Simulation summary

Compound, Space group, System, Method, Calculated smallest direct gap [eV], expt.
ZrSSe, "P3m1, no. 156", "ultrathin sheet, 5 layers thick", HSE06@PBE, 2.234, -
W2SSe3, "Pmn21, no. 31", -, HSE06@PBE, 1.740, -
θ-Al2O3, -, "(100)-oriented surface, film thickness 17.4 Å", PBE0@PBE, 7.003, bulk Al2O3 (R-3c): band gap = 8.8 eV
GaS, R3m, -, HSE06@PBE, 2.478, "GaS (P63/mmc): smallest direct gap = 2.8 eV (298 K, approximate one-photon absorption edge)"
zinc-blende AlP, F-43m, -, HSE, 4.027, "smallest direct gap = 3.62 eV (zincblende, 300 K, excitonic gap, photoluminescence)"
CsKPtCl3Br3, "R3m, no. 160", "(11-20)-oriented surface, film thickness 7.5 Å", HSEsol, 3.017, -
Mo2Te3S, Cm, "sheet, 2 layers", r²SCAN, 0.821, -
Y2ScInN4 (yttrium scandium indium nitride), "C2/m, no. 12", -, HSE03, 2.237, -
HfSSe, "P3m1, no. 156", -, PBE0@PBE, 3.221, -
In4TeSSe2, Cm, -, HSE06@PBE, 0.820, -
LiBiSeTe, "Pmn21, no. 31", -, HSE06@PBE, 1.532, -
GaAlPSb, "P3m1, no. 156", "(11-20)-oriented surface, film thickness 4.1 Å", GGA-PBE, 1.718, -
Ge2SiC, "P3m1, no. 156", "(11-20)-oriented surface, film thickness 7.2 Å", GGA-PBEsol, 0.534, -
quartz (SiO2), "P3221, no. 154", "(0001)-oriented surface, film thickness 12.7 Å", LDA, 4.019, "bulk SiO2 (P42/mnm): optical gap = 8.75 eV (single crystal, 290 K, optical absorption threshold)"
In5P2AsSb2, "R3m, no. 160", "(11-20)-oriented surface, film thickness 8.7 Å", r²SCAN, 1.181, -
Al4PAs2Sb, P3m1, "(11-20) surface, 6.1 Å film", PBE0@PBE, 2.047, -
orthorhombic CsAgCl2, -, "(001)-oriented surface, film thickness 8.7 Å", HSE06@PBE, 4.199, -
4H-Ge, -, "(0001)-oriented surface, 20.0 Å slab, dangling bonds saturated with H", HSE, 0.639, -
scheelite ZrGeO4, -, "(001)-oriented surface, film thickness 5.3 Å", GGA-PBEsol, 3.856, -
Ga2Al3P2As3, "Imm2, no. 44", -, GGA-PBE, 1.375, -
HfZrO4, P21/m, "(010) surface, 7.2 Å film", HSE06@PBE, 5.596, -
Sb2S3, "C2/m, no. 12", "ultrathin sheet, 3 layers thick", HSE06@PBE, 1.528, "bulk Sb2S3 (Pnma): smallest direct gap = 1.72 eV (single crystal, direct, optical absorption)"
NaSrP, P-62m, -, PBE0@PBE, 2.624, -
WMoS4, Pm, -, PBE+D3(BJ), 1.584, "Mo0.5W0.5S2 (alloy, 2H, P63/mmc): smallest direct gap = 1.94 eV (80 K, reflectance spectroscopy)"
SnBiSbTe4, R3m, "sheet, 1 layer", PBE+rVV10L, 0.865, -
ordoñezite (ZnSb2O6), -, "(100)-oriented surface, film thickness 7.0 Å", rev-vdW-DF2, 1.544, "ZnSb2O6 (P42/mnm): optical gap = 3.38 eV (the weak onset of a forbidden direct transition, at an unstated temperature, from a Tauc plot, on a single crystal)"
GaAlAsSb, "R3m, no. 160", "(11-20)-oriented surface, film thickness 6.3 Å", HSE06@PBE, 0.840, -
SiGe, P3m1, -, GGA-PBE, 0.647, -
BiCuSeO, P4/nmm, "(100) surface, 3.9 Å film", GGA-PBEsol, 0.526, -
BAlP2, R3m, -, GGA-PBE, 1.466, -
AgPAsI, "Pmm2, no. 25", "(110)-oriented surface, film thickness 5.5 Å", GGA-PBEsol, 0.332, -
WMoSTe3, "Pmc21, no. 26", "ultrathin sheet, 2 layers thick", vdW-DF-C09, 0.748, -